Simulation summary

PBEsol run on BaCrS2 [P4/nmm], -3% biaxial strain parallel to (001) finished: magnetic moment per atom = 0.97 Bohr magnetons per atom
PBEsol+DMFT run on Ti2RuNiBi2 [I-42d], on the lattice of Ti2RuNiSb2 finished: largest persistent d-electron local moment in the paramagnet = 0.000 Bohr magnetons, maximum equal-time d-shell moment = 1.611 Bohr magnetons
r2SCAN+SOC run on ZrAu6Al [P4/mmm] finished: cell volume per atom = 17.6 A^3/atom
HSE06 run on chalcopyrite CuBS2 finished: calculated bandgap = 2.77 eV; vs observed: band gap 3.61 eV (powder, UV-Vis diffuse reflectance)
optPBE-vdW run on Sn3Ge12Pb [P3m1] finished: formation energy per atom = 0.10 eV per atom
r2SCANh run on PbN3Br [P21/m] finished: calculated bandgap = 3.84 eV
PBEsol run on Pt6GaGe [I-42m], -1.6% biaxial strain parallel to (001) finished: calculated bandgap = 0.00 eV
r2SCAN run on Si2GeC3 [Cm] finished: a = 31.22 Å, b = 3.128 Å, length of lattice vector c = 5.416 Å, density ρ = 4.204 g/cm^3, mean NN distance = 1.902 Å